First-principles data

rhombohedral Ti₂FePt₃ [#166] by MACE-MPA-0 (machine-learned potential) -> bulk modulus B 198 GPa
rhombohedral Mg₂Zn₃S₃Se₂ [#160] by PET-MAD-S 1.6 (machine-learned potential) -> volume 22.1 A^3/atom
hexagonal PBr₃ [#173], +1% equibiaxial strain in (0001) by r2SCAN+D3(BJ) -> a 6.714 Å, c 6.890 Å, calculated density 3.342 g cm⁻³, mean nearest-neighbor separation 2.238 Å, shortest Br–neighbor distance in the first coordination shell 2.238 Å, maximum first-shell bond length around bromine 2.238 Å; vs expt.: unstrained PBr3 (Pnma): density 3.47 g/cm³ (from unit cell)
tetragonal RhNiCu [#107] by AM05 -> computed electronic band gap 0.00 eV
orthorhombic FePd₂Pt [#47], -1.6% [010] uniaxial strain by DFT (PBEsol) -> volume 14.0 A^3/atom
1T-HfSe₂ [#164] by GW (G0W0 from PBE) -> computed lowest direct bandgap 2.231 eV; vs expt.: smallest direct gap 2.02 eV (1T, reflectivity)
rhombohedral Lu₄Y₂O₉ [#146], at the lattice parameters of La₄Y₂O₉ by DFT (r2SCAN) -> computed electronic band gap 3.86 eV
rhombohedral La₂CCl [#166] by DFT (PBEsol) -> volume 22.7 A^3/atom; vs expt.: volume 23.54 Å³/atom (diffraction)
trigonal NbMoS₄ [#164], +0.8% equibiaxial strain in (0001) by r2SCAN+D3(BJ) -> ε_zz (z normal to the (0001) plane) -0.262 %
ZrSe₂, 2D sheet, uniaxial strain ε_yy = +1.5%, y in-plane and ⊥ shortest lattice vector by DFT (PBEsol) -> electron affinity 5.20 eV
Rh2NiCu [Cm], -0.75% uniaxial strain along [100] by DFT-LDA -> a 9.326 Å, length of lattice vector b 2.633 Å, c 4.374 Å, calculated density 11.34 g cm⁻³, mean nearest-neighbor separation 2.516 Å, shortest Cu–neighbor distance in the first coordination shell 2.506 Å
trigonal In₂GaP₃ [#156] by DFT (PBE) -> Debye temperature (elastic) 322.1 K
trigonal PtIrAgCu [#156] by MACE-MPA-0 (machine-learned potential) -> E_f 0.15 eV/atom
trigonal GeSiC₂ [#156], +3.6% equibiaxial strain in (112̄0) by hybrid DFT (HSE06) -> computed electronic band gap 2.74 eV
tetragonal PtNi₂ [#139], -1.6% [110] uniaxial strain by PET-OMat-S (machine-learned potential) -> strain energy 1.722 meV/atom, uniaxial stress (tension positive) -2.729 GPa
tetragonal Pb₂FeBiO₆ [#123] by DFT (PBE) -> E_f -0.99 eV/atom